First-principles data

PbSi2Ge3 in Imm2 / r2SCAN+rVV10 / mean atomic volume 24.1 Å^3/atom
Cl₆InSeTl in I4̄ / r2SCAN / mean atomic volume 27.0 Å^3/atom
ScPtNiCu in Pmmm / r2SCAN+SOC / mean atomic volume 13.9 Å^3/atom
B2AsSb in R3m / LDA / mean atomic volume 15.5 Å^3/atom
AgAuCu₂ in I4/mmm / r2SCAN+D3(BJ) / mean atomic volume 14.1 Å^3/atom
InNbO₆Sr₂ in Fm3̄m / optB88-vdW / mean atomic volume 14.0 Å^3/atom; vs lab value: InNbO6Sr2 (P21/c): volume 13.36 Å³/atom (diffraction)
MgScY₂ in P4mm / PBEsol / mean atomic volume 26.9 Å^3/atom
Pt₃Rh in Pmmm / AM05 / mean atomic volume 14.6 Å^3/atom
ScGaAl2N4 in Pmm2, +1.5% biaxial strain in the (001) plane / r2SCAN / mean atomic volume 11.8 Å^3/atom
Be₃Fe in P4/mmm, +0.8% strain applied along the [110] axis / r2SCAN (remark: not the ground state) / mean atomic volume 8.6 Å^3/atom
HfSi in Fm-3m / PET-OMAD-S (machine-learned potential) / mean atomic volume 18.5 Å^3/atom; vs lab value: HfSi (Pnma): volume 16.97 Å³/atom (diffraction)
Ba₂C₄CaO₁₂Sr in Pm / PBEsol / mean atomic volume 13.7 Å^3/atom
As₂Ga₄NP in P4̄2m / GFN1-xTB (tight binding) / mean atomic volume 20.5 Å^3/atom
Au₂GeSnTe₄ in Fmm2 / HSE06 / mean atomic volume 32.2 Å^3/atom
AgIn₃ in P4/mmm / r2SCAN / mean atomic volume 23.2 Å^3/atom
Cs2ZnSiTe4 in I-42m / N12 / mean atomic volume 36.8 Å^3/atom
Rb2SnHg2Te4 in C2/m / LDA / mean atomic volume 33.3 Å^3/atom
delafossite PdCoO2 in R-3m, +1.5% uniaxial strain along [0001] / HSE06 / mean atomic volume 10.2 Å^3/atom
Mo₄NbTi in Cmm2 / r2SCAN / mean atomic volume 16.0 Å^3/atom
CdScAsS in R3m / PBEsol / mean atomic volume 26.1 Å^3/atom
Al₉Pt₂Sr in P6/mmm / PBEsol / mean atomic volume 19.0 Å^3/atom
GaInN₂ in R3m / r2SCAN / mean atomic volume 13.5 Å^3/atom
BaInSr₂ in P4mm / SevenNet-0 (machine-learned potential) / mean atomic volume 46.0 Å^3/atom
B₂HgN₈Si₈ in P3̄m1 / LDA / mean atomic volume 18.1 Å^3/atom
HgSe in P4₂/mnm / LDA / mean atomic volume 29.7 Å^3/atom; vs lab value: HgSe (F-43m): volume 27.98 Å³/atom (diffraction)
CV2 in P-3m1, +1% uniaxial strain along [0001] / PBEsol / mean atomic volume 10.6 Å^3/atom; vs lab value: unstrained CV2 (Pbcn): volume 10.99 Å³/atom (diffraction)
Cu₂VZn₃ in P4/mmm / MS-PBEl / mean atomic volume 12.8 Å^3/atom
La2Y2PSbBi2 in P2/m / PET-MAD-S 1.6 (machine-learned potential) / mean atomic volume 31.5 Å^3/atom
MgMn₄Zr in F4̄3m / HSE06 / mean atomic volume 13.2 Å^3/atom
AlAsPSc in Cm / LDA / mean atomic volume 23.4 Å^3/atom
AlB3N4 in P-4m2 / vdW-DF3-opt1 / mean atomic volume 6.9 Å^3/atom
AlSb, pressure: 2 GPa / HSE06 / mean atomic volume 28.4 Å^3/atom; vs lab value: AlSb (F-43m) at ambient pressure: volume 28.86 Å³/atom (diffraction)